{"compound": "InSnAsSe", "space_group": "P3m1", "method": "HSE06", "calculated band gap [eV]": 0.47}
{"compound": "HfNiGe", "space_group": "F-43m", "method": "HSE06", "calculated band gap [eV]": 0.72}
{"compound": "Os4 Si4 Sr1 Th1", "space_group": "P4/mmm", "method": "r2SCAN", "calculated band gap [eV]": 0.00}
{"compound": "chalcopyrite MnGeAs₂", "method": "HSE06", "calculated band gap [eV]": 1.64}
{"compound": "Cd1 Mg1 S2", "space_group": "R3m", "method": "HSE06+D3", "calculated band gap [eV]": 3.07}
{"compound": "Hf1 La1 O6 Ta1", "space_group": "Pna2₁", "method": "r2SCAN", "calculated band gap [eV]": 4.60}
{"compound": "B2 Ba2 Cd1 O6", "space_group": "Ccce", "method": "r²SCAN0", "calculated band gap [eV]": 5.75}
{"compound": "Al4 Hf1 Mg1 N6", "space_group": "Cm", "method": "HSE06", "calculated band gap [eV]": 4.92}
{"compound": "Ag1 Cu3 O6 Pd2", "space_group": "Pmna", "method": "HSE06", "calculated band gap [eV]": 1.33}
{"compound": "Cs1 Ga1 Ge28 P4", "space_group": "F4̄3m", "method": "HSE06", "calculated band gap [eV]": 0.95}
{"compound": "Ge1 Hf1 Te4", "space_group": "Cmc2₁", "method": "rev-vdW-DF2", "calculated band gap [eV]": 0.23, "observed": "band gap 0.6 eV (UV-vis-NIR absorption)"}
{"compound": "Cs1 Ga1 Hg1 Te3", "space_group": "C2/c", "method": "HSE06", "calculated band gap [eV]": 1.63}
{"compound": "Al1 Rh1 Se3", "space_group": "R3m", "method": "r²SCAN+rVV10", "calculated band gap [eV]": 0.96}
{"compound": "Ir1 P2", "space_group": "C2/c", "method": "evGW0", "calculated band gap [eV]": 1.14, "observed": "Ir1 P2 (arsenopyrite, P21/c): optical gap 1.0 eV (powder, 295 K, approximate, diffuse reflectance)"}
{"compound": "SiTe2", "space_group": "I-42d", "method": "G0W0 with spin-orbit coupling", "calculated band gap [eV]": 1.97}
{"compound": "O8 Tl1 V3", "space_group": "P2₁/m", "method": "HSE06", "calculated band gap [eV]": 3.07}
{"compound": "InSe", "space_group": "Cc", "method": "HSE06", "calculated band gap [eV]": 1.29, "observed": "InSe (γ, R3m): band gap 1.26 eV (single crystal, 300 K, direct)"}
{"compound": "KZnInAs2", "space_group": "Pnma", "method": "HSE06+D3", "calculated band gap [eV]": 0.90}
{"compound": "Al1 Bi2 Cs3", "space_group": "C2/m", "method": "r²SCAN+rVV10", "calculated band gap [eV]": 0.67}
{"compound": "Ac2 O7 Si2", "space_group": "P2₁/c", "method": "HSE06", "calculated band gap [eV]": 6.37}
{"compound": "Ca1 Ni1 Pb3", "space_group": "Pm3̄m", "method": "r2SCAN", "calculated band gap [eV]": 0.00}
{"compound": "O7 V2 Zr1", "space_group": "C2/c", "method": "r2SCAN", "calculated band gap [eV]": 3.09, "observed": "O7 V2 Zr1 (Pa-3): optical gap 2.05 eV (ceramic, 298 K, UV-vis absorption)"}
{"compound": "F3 N1 O1", "space_group": "P3̄m1", "method": "HSE06", "calculated band gap [eV]": 7.33}
{"compound": "Sb4 Se5 Te1", "space_group": "R3̄m", "method": "HSE06", "calculated band gap [eV]": 0.44}